cesium tetrachlorocadmate (I4/mmm) was studied in LDA, where its volume per atom equals 31 Å³/atom. Experimentally, it has a volume of 33.36 Å³/atom (diffraction).
W9ZnC8 (P-6m2) was studied in r²SCAN, where its volume per atom equals 11 Å³/atom.